| Crystal | Space group | Functional | Result | experimental value |
|---|---|---|---|---|
| B4C | Cm, no. 8 | PBE+D3 | high-frequency dielectric constant ε_∞ 7.03 | - |
| In4Se3 | Pnnm | RPBE | cell length a 12.840 Å; b lattice parameter 16.789 Å; unit-cell edge length c 4.189 Å | a = 15.297, b = 12.308, c = 4.081 Å (orthorhombic layered, X-ray diffraction, on the paper's own axes) |
| CeS | Fm-3m, no. 225 | revPBE | K_0 70 GPa | bulk modulus = 82 GPa (powder, isothermal, static compression) |
| rutile NiF2 | P42/mnm | r2SCAN+D4 | K_0 129 GPa | bulk modulus = 120.71 GPa (rutile, 300 K, adiabatic, Hill average from single-crystal elastic constants, ultrasonic pulse) |